Simulation summary

Within r2SCAN, tetragonal TiW₂Au (P4/nmm) is found to have a volume of 16.2 Å3/atom.
Within r2SCAN, hexagonal Sc₁₁Tl₂B₂₀ (P6̄m2) is found to have a volume of 11.3 Å3/atom.
monoclinic Sr₃Sc₂N₄ (C2/c) was studied in r2SCAN, where its volume equals 17.6 Å3/atom.
trigonal Li₄Cd₂As₂S (P3̄m1) was studied in r2SCAN+rVV10, where its volume equals 19.0 Å3/atom.
CuZn3Zr4N8 (Cm) was studied in r2SCAN, where its volume equals 12.3 Å3/atom.
cubic Ni₄GaSi₇ (P4̄3m) was studied in PBEsol, where its volume equals 13.1 Å3/atom.
Within BEEF-vdW, tetragonal Ir₃Si (I4/mcm) is found to have a volume of 14.1 Å3/atom.
Experiment gives AlF3 (R-3c) a volume of 10.90 Å³/atom (diffraction). Within r2SCAN, cubic AlF₃ (Pm3̄m) is found to have a volume of 11.6 Å3/atom.
Within r2SCANh, BaThAlP3 (Pnma) is found to have a volume of 24.8 Å3/atom.
Ag2ZnNiO4 (C2/c) was studied in r2SCAN, where its volume equals 11.6 Å3/atom.
HfZrSe (P4/nmm) was studied in r2SCAN, where its volume equals 21.3 Å3/atom.
Within r2SCAN, cubic Ca₆Cu₂₂Cd (Fm3̄m) is found to have a volume of 15.8 Å3/atom.
Tm3Sc2Ru2 (C2/c) was studied in r2SCAN, where its volume equals 23.0 Å3/atom.
Within r2SCAN, trigonal Y₃Nb₆C₈ (P3̄1m) is found to have a volume of 13.3 Å3/atom.
trigonal Ba₂NiPtO₆ (P31m) (without spin polarization) was studied in r2SCAN+U, where its volume equals 14.4 Å3/atom.
Within r2SCAN+rVV10, tetragonal Cs₂Cd₆S₇ (P4₂nm) is found to have a volume of 26.9 Å3/atom.